orthorhombic RuP₂S₂ (Cmce)
functional: hybrid DFT (HSE06)
calculated smallest valence-to-conduction band separation at the same k-point: 1.35 eV

hexagonal RhAuO₂ (P6₃/mmc)
functional: DFT (r2SCAN)
calculated smallest valence-to-conduction band separation at the same k-point: 1.48 eV

cubic Ga₃MgLiAs₄ (P4̄3m)
functional: HSE06+D3
calculated smallest valence-to-conduction band separation at the same k-point: 1.33 eV
mass density: 4.74 g cm⁻³

3R-MoTe₂
functional: hybrid DFT (HSE06)
calculated smallest valence-to-conduction band separation at the same k-point: 1.47 eV
experiment: MoTe2 (P63/mmc): smallest direct gap = 1.06 eV (roughly, as the A exciton's energy, at an unstated temperature, by spectroscopic ellipsometry, on exfoliated multilayer flakes)

trigonal Be₂LiH₃I₂ (P321)
functional: hybrid DFT (HSE06)
calculated smallest valence-to-conduction band separation at the same k-point: 4.70 eV

rhombohedral BiTlS₂ (R3̄m)
functional: hybrid DFT (HSE06)
calculated smallest valence-to-conduction band separation at the same k-point: 0.93 eV
experiment: band gap = 0.4 eV

rhombohedral GaCsH₄ (R3m)
functional: hybrid DFT (HSE06)
calculated smallest valence-to-conduction band separation at the same k-point: 5.98 eV

monoclinic SrB₆O₁₀ (Cm)
functional: r²SCAN+rVV10
calculated smallest valence-to-conduction band separation at the same k-point: 4.79 eV